Simulation summary

CuCl (Fm-3m) / GW (G0W0 from LDA) / calculated Eg 1.64 eV; vs expt.: CuCl (F-43m): band gap = 3.4 eV (direct)
delafossite copper indium oxide (R3̄m) / HSEsol / calculated Eg 1.47 eV
MgSnO2 (P4mm) / HSE06@PBE / calculated Eg 2.30 eV
lead chloride (PbCl₂) (Fm3̄m), under uniaxial strain of -3% in the [110] direction / DFT (r2SCAN) / calculated Eg 3.80 eV; vs expt.: PbCl2 (Pnma): band gap = 4.86 eV (probably a direct gap, at an unstated temperature, from optical spectra, on microcrystals embedded in NaCl)
Sn2SSe3, sheet / PBE0@PBE / calculated Eg 2.11 eV
matlockite-type PbFBr, in the unit cell of PbFCl / HSE06@PBE / calculated Eg 3.38 eV
TiSiP₂I₂ (Pm), at 0.5 gigapascals / vdW-DF2 / calculated Eg 0.00 eV
Al₂Ni₉Ge (P4/mmm), (100)-plane biaxial strain: +2.25%, cell clamped out of plane / DFT-PBEsol / calculated Eg 0.00 eV
rock-salt CaSe (Fm-3m), +2.4% uniaxial strain along [111], other dimensions held / GW (G0W0 from PBE) / calculated Eg 3.63 eV; vs expt.: unstrained CaSe (NaCl structure, Fm-3m): band gap = 3.85 eV (2 K, indirect, X-Gamma)
CdSnPAs (R3m) / WC / calculated Eg 0.00 eV
hafnium oxide (HfO₂) (P3̄m1), shear strain of +1.8% between the [112̄0] and [0001] directions / HSE06@PBE / calculated Eg 6.28 eV; vs expt.: unstrained HfO2 (phase not stated): band gap = 5.68 eV (approximate value)
PtSc₅Sb₃ (P6₃/mcm), +3% biaxial strain parallel to (0001) / LAK / calculated Eg 0.00 eV
fergusonite yttrium niobate / HSE06@PBE / calculated Eg 5.58 eV; vs expt.: band gap = 4.1 eV (powder, absorption edge and luminescence excitation)
lead aluminate (PbAl₂O₄) (Cc), in the unit cell of PbGa₂O₄ / DFT-PBEsol / calculated Eg 3.94 eV
Ge₃Si₂C (Cm) / DFT (r2SCAN) / calculated Eg 0.00 eV
w-boron nitride / revPBE+D3(BJ) / calculated Eg 5.29 eV; vs expt.: BN (hexagonal, P63/mmc): band gap = 5.97 eV (single crystal)